{"compound": "thortveitite-type indium germanate", "system": "+4.5% [001]/[010] shear strain", "measured": "unstrained In2Ge2O7 (C2/m): band gap 4.43 eV", "method": "DFT-HSE06", "theoretical band-gap energy [eV]": 3.87}
{"compound": "chalcopyrite silver thiogallate", "system": "(100) plane strained biaxially by +3.6%", "measured": "unstrained AgGaS2 (I-42d): volume 21.15 Å³/atom (diffraction)", "method": "DFT-r2SCAN", "average volume per atom [A^3/atom]": 21.9}
{"compound": "C11H20N2S3", "space_group": "P1", "method": "r2SCAN+D3(BJ)", "remark": "doubtful: it includes the strain energy of another functional's geometry", "formation enthalpy [eV per atom]": -0.14}
{"compound": "tetragonal YCrGa5", "space_group": "#123", "system": "FM state", "method": "rMS-RPBEl", "average volume per atom [A^3/atom]": 18.6}
{"compound": "tetragonal ScPt6Cd", "space_group": "#123", "method": "DFT-r2SCAN", "density of states within about 0.2 eV of the Fermi energy [states/eV per atom]": 0.808, "G_VRH [GPa]": 79.73, "E_VRH [GPa]": 212.7, "elastic stiffness constant C11 [GPa]": 294.7, "elastic stiffness constant C12 [GPa]": 174.7, "elastic stiffness constant C13 [GPa]": 173.2}
{"compound": "NaAlSiS4", "space_group": "I-4", "method": "SevenNet-l3i5 (machine-learned potential)", "average volume per atom [A^3/atom]": 24.2}
{"compound": "orthorhombic Li2FeAlO4", "space_group": "#31", "method": "rSCAN", "remark": "doubtful", "harmonic mean of the directional hole effective masses [m_e]": 3.506}
{"compound": "trigonal Ta2Mo3C2N3", "space_group": "#156", "method": "MACE-MPA-0 (machine-learned potential)", "elastic stiffness constant C44 [GPa]": 61.92, "ν (Hill average)": 0.361, "aggregate compressional wave velocity V_P [km s⁻¹]": 6.592, "polycrystalline shear wave velocity [km s⁻¹]": 3.073, "Debye temperature derived from elastic moduli [K]": 468.6}